- Ta4V5 in I4/mmm: LDA (VWN) calculated band gap 0.00 eV
- FeCu2Zn in P4/mmm: MACE-MPA-0 (machine-learned potential) bulk modulus 117 GPa
- TeAsBr in C2/m: vdW-DF-cx energy of formation -0.45 eV/atom
- NiO2F in C2221: SCAN+rVV10 (remark: doubtful: it includes the strain energy of another functional's geometry) energy of formation -0.94 eV/atom
- YAlCO in R-3m, -2.4% strain along [11-20], no Poisson relaxation: SevenNet-l3i5 (machine-learned potential) energy relative to the unstrained cell 7.069 meV/atom, uniaxial stress, positive in tension -7.089 GPa
- YRh3B2 in P6/mmm: PBEsol density of states within about 0.2 eV of the Fermi level 0.385 states/eV per atom, shear modulus (Hill average) 119.8 GPa, Young's modulus (Hill average) 306.6 GPa, elastic constant C11 414.3 GPa, elastic constant C12 120.1 GPa, elastic constant C13 169.2 GPa
- Fe3Pt2Ni in C2/m: EAM (force field) shear modulus (Hill average) 42.60 GPa, Young's modulus (Hill average) 118.1 GPa, Poisson's ratio (Hill average) 0.386, longitudinal speed of sound in a polycrystal 4.026 km/s, transverse speed of sound in a polycrystal 1.734 km/s, elastic Debye temperature 254.5 K
- UIr in P21/c, uniaxially strained by +4.5% along [010]: PBEsol+SOC (remark: doubtful) density of states within about 0.4 eV of the Fermi level 2.415 states/eV per atom, largest spin moment on one atom 0.940 μB, largest orbital moment on one atom, in size 0.982 μB; vs measured: unstrained UIr (P21/c): ordered moment = 0.6 μB (for U)
- Ta5VPt2 in P-4m2, ferromagnetic configuration: LDA (remark: doubtful: it includes the strain energy of another functional's geometry) energy of formation -0.42 eV/atom
- MoN in Pnma: r2SCAN density 9.035 g/cm³, mean distance to the nearest neighbour 2.149 Å, lattice constant a 5.622 Å, lattice constant b 2.860 Å, lattice constant c 5.027 Å, shortest distance from Mo to another atom 2.149 Å; vs measured: MoN (hexagonal): density = 9.18 g/cm³ (theoretical density)
- AgNaAl2Te4 in I-4: AM05 volume 32.5 Å³/atom
- WNi7 in P-6m2: PBEsol density 11.27 g/cm³, mean distance to the nearest neighbour 2.473 Å, lattice constant a 4.996 Å, lattice constant c 4.054 Å, mean distance from the W site to its 12 nearest neighbours 2.500 Å
- YC in F-43m: optB88-vdW density of states within about 0.2 eV of the Fermi level 1.051 states/eV per atom, mean Fermi velocity 3.466 10⁵ m/s, energy relative to the Cmcm structure 361.7 meV/atom
- TiVNb16 in C2/m: MACE-MPA-0 (machine-learned potential) lowest optical phonon at the zone centre (negative if imaginary) 102.3 cm⁻¹
- Sr2GaSiN in P21/m: LDA (remark: doubtful: the gap is so narrow that the bands may be crossed or inverted) calculated smallest direct gap 0.627 eV
- Pd3Cd7 in Im-3m: SevenNet-l3i5 (machine-learned potential) longitudinal speed of sound in a polycrystal 3.044 km/s, transverse speed of sound in a polycrystal 1.102 km/s, elastic Debye temperature 133.4 K
- AgCu2 in Cmcm, +3% [100]/[010] shear strain: HSE06 density of states within about 0.2 eV of the Fermi level 0.244 states/eV per atom, energy relative to the unstrained cell 1.496 meV/atom, shear stress 1.251 GPa
- NbS in P-6m2, (0001)-plane biaxial strain: +2.25%: r2SCAN lattice constant a 3.375 Å, lattice constant c 3.266 Å, density 6.441 g/cm³, mean distance to the nearest neighbour 2.542 Å, shortest distance from Nb to its first shell of neighbours 2.542 Å, longest distance from Nb to its first shell of neighbours 2.542 Å; vs measured: unstrained NbS (P-6m2): a = 3.35, c = 3.2 Å (diffraction)
- RuPdP in F-43m: r2SCAN+rVV10 volume 14.2 Å³/atom
- Re3Ir in Pm-3m: r2SCAN mean Fermi velocity 5.814 10⁵ m/s, shear modulus (Hill average) 218.7 GPa, Young's modulus (Hill average) 555.1 GPa, elastic constant C11 591.1 GPa, elastic constant C44 290.9 GPa, Poisson's ratio (Hill average) 0.269
- Sb5Ga3As8 in Pmm2: PBEsol volume 27.1 Å³/atom
- NbRh2Co in P4/mmm: r2SCAN (remark: without LO-TO splitting) top optical phonon 235 cm-1
- Na2TlPSe4 in I-42m: SevenNet-l3i5 (machine-learned potential) (remark: without LO-TO splitting) top optical phonon 386 cm-1
- TiCu3 in Pmmn: PBEsol volume 12.5 Å³/atom
- GdInSe2 in R-3m: MACE-MPA-0 (machine-learned potential) energy of formation -1.32 eV/atom
- VSn3S2Se6 in P2/m: rMGGAC calculated band gap 0.00 eV
- Ru3RhCo6 in P3m1, uniaxially strained by +3% along [1-100]: r2SCAN (remark: doubtful) volume 12.2 Å³/atom
- cinnabar-type HgSe, +2.4% [11-20]/[1-100] shear strain: DD-r2SCANH calculated band gap 1.42 eV; vs measured: unstrained HgSe (F-43m): band gap = 0.0 eV (zero-gap material)
- Fe5IrSi2 in P-4m2: vdW-DF-cx calculated band gap 0.00 eV
- TiPtNiGa in F-43m: RPA@r2SCAN energy of formation -0.69 eV/atom
- Mg2HgO3 in C2/m: r2SCAN (remark: doubtful) calculated band gap 0.36 eV
- Ti4GaC2S in P-6m2: r2SCAN volume 13.1 Å³/atom